Calculated properties

PBEsol predicts that half-Heusler ScRhTe has a wavenumber of the lowest-lying optical phonon at the Brillouin zone centre (negative if imaginary) of 175.7 cm⁻¹, a direction-averaged lattice contribution to the thermal conductivity at room temperature of 15.00 W/m·K and a direction-averaged lattice contribution to the thermal conductivity at room temperature with every element isotopically pure of 15.34 W/m·K.

PBEsol predicts that RbGaGeBr6 (#149) (remark: doubtful: two programs disagree under PBEsol) has a directional harmonic mean hole mass ⟨1/mh*⟩⁻¹ of 3.832 m0.

rVV10 gives Al4Se4BrClI2 (#1) an isotropic shear modulus μ (Hill approximation) of 8.33 GPa, a Hill-averaged Young's modulus of 21.32 GPa and a VRH Poisson's ratio of 0.280.

Measurements on unstrained GaN (P63mc) find a highest zone-centre phonon of 692 cm⁻¹ (300 K, inelastic x-ray scattering). r2SCAN predicts that wurtzite GaN ((11-20) biaxial strain, ε = +1%) (remark: without LO-TO splitting) has a highest-frequency Γ mode without LO–TO splitting of 681 cm⁻¹.

HISS gives La5YIn2N2 (#139) a mean atomic volume of 26.3 Å³ per atom.

HSE06 predicts that Ir2Zn3 (#164) has a mean atomic volume of 15.8 Å³ per atom.

MS1 predicts that BeTe (#136) has a mean atomic volume of 23.7 Å³ per atom.

r²SCAN+D3(BJ)-ATM gives HfZrSiGeO8 (#119) a mean atomic volume of 11.2 Å³ per atom.

r2SCAN gives Y6CoO12 (R-3) a total magnetic moment per atom of 0.16 μ_B/atom.

PBEsol on HSE06 bands + spin-orbit coupling predicts that BSe (R-3m) (at 1.5 GPa) has an isotropic average of the electron mobility at room temperature of 529.4 cm²/Vs, a basal-plane electron mobility at room temperature of 564.5 cm²/Vs, a μn (∥ c, T = 300 K) of 459.3 cm²/Vs and a hole drift mobility μp (⊥ c, T = 300 K) of 312.6 cm²/Vs.

SevenNet-l3i5 (machine-learned potential) gives W2Re2TeSSe6 (#6) (remark: doubtful: it includes the strain energy of another functional's geometry) an alloy formation enthalpy from the Pmn21 parent compounds WReSSe3 and WReTeSe3 of 2.927 meV/atom.

PET-OMAD-S (machine-learned potential) predicts that Pb2SSe (#166) has a mean atomic volume of 27.1 Å³ per atom.

PBEsol predicts that K2CaCl4 (#12) ((010) biaxial strain, ε = -1%) has an E(ε) − E(0) of 0.659 meV/atom and an average of the two in-plane principal stresses (tension taken as positive) of -0.383 GPa.

PET-OMAD-S (machine-learned potential) gives Ba2IrCu (#160) (at 1 GPa) (remark: without LO-TO splitting) a highest-frequency Γ mode without LO–TO splitting of 205 cm⁻¹.

HSE06+D3(BJ) predicts that VTe2 (#160) has a maximum local spin moment of 1.340 Bohr magnetons.

LDA gives LaIrAs2 (#166) (remark: doubtful: it includes the strain energy of another functional's geometry) a heat of formation of -0.94 eV atom⁻¹.

r2SCAN predicts that Cd4ZnS5 (#160) has a wavenumber of the lowest-lying optical phonon at the Brillouin zone centre (negative if imaginary) of 29.54 cm⁻¹, a relative permittivity εr (electronic contribution, averaged over directions) of 5.508 and an orientationally averaged refractive index in the long-wavelength limit of 2.347.

mBEEF predicts that CaAuCuSi2 (F222) has an electronic density of states near the Fermi level (within about 0.4 eV) of 0.299 states/eV per atom.

In the lab, unstrained SiP (Cmc21) shows a band gap of 1.71 eV. LC-ωPBE predicts that SiP (#12) (uniaxial strain ∥ [010]: -1.5%) has a theoretical Eg (direct) of 6.288 eV.

optB88-vdW gives Al5P2As2Sb (#160) a wavenumber of the lowest-lying optical phonon at the Brillouin zone centre (negative if imaginary) of 48.35 cm⁻¹.

r²SCAN+D3(BJ) predicts that HP1-SiS2 (uniaxial strain ∥ [010]: +1.6%) has a wavenumber of the lowest-lying optical phonon at the Brillouin zone centre (negative if imaginary) of 83.46 cm⁻¹.

r²SCAN+D3(BJ) predicts that ClBr (#14) has a ρ_calc of 3.111 g/cm^3, an average nearest-neighbor distance of 2.179 Å, a cell parameter a of 8.471 Å, a b-axis length of 3.930 Å, a lattice parameter c of 7.398 Å and a cell angle beta (conventional cell) of 90.28 deg.

r2SCAN gives FeSeS (#31) ([010], [001] shear strain component = +0.75%) an average nearest-neighbor distance of 2.269 Å, a shortest bond length from S to its first coordination sphere of 2.223 Å and a first-shell S bond distance (max.) of 2.389 Å.

PBEsol+DMFT gives Gd3TiO (#115) (fixed Gd3ZrO cell) a maximum PM-phase persistent d-shell moment of 0.657 Bohr magnetons, a maximum instantaneous local moment of a d shell of 1.770 Bohr magnetons and a mass enhancement m*/m of 1.324.

SevenNet-0 (machine-learned potential) predicts that K2PbHfTe4 (#10) has a mean atomic volume of 36.2 Å³ per atom.

r2SCAN gives SrYCd4 (#119) (fixed SrYGa4 cell) a wavenumber of the lowest-lying optical phonon at the Brillouin zone centre (negative if imaginary) of -50.99 cm⁻¹.

r²SCAN+D3(BJ) gives CaGa4 (I4/mmm) (on the lattice of BaGa4) an electronic density of states near the Fermi level (within about 0.2 eV) of 0.242 states/eV per atom.

HSE06 gives Li5Cl4F (#166) a wavenumber of the lowest-lying optical phonon at the Brillouin zone centre (negative if imaginary) of -148.2 cm⁻¹.

HSE06 gives LaZrN2I (P21/m) (at 2 GPa) a theoretical Eg (direct) of 3.080 eV.

PET-OMAD-S (machine-learned potential) gives ZrTe4 (#124) a bulk modulus of 31 GPa.

PBEsol+DMFT predicts that Ti2WAl (#123) has a theoretical band-gap energy of 0.00 eV.

r2SCAN predicts that TiNiSi4 (#166) has an electronic density of states near the Fermi level (within about 0.2 eV) of 0.325 states/eV per atom, an isotropic shear modulus μ (Hill approximation) of 85.32 GPa, a Hill-averaged Young's modulus of 212.9 GPa, a stiffness matrix element C11 of 238.3 GPa, a stiffness matrix element C12 of 107.4 GPa and a stiffness matrix element C13 of 67.57 GPa.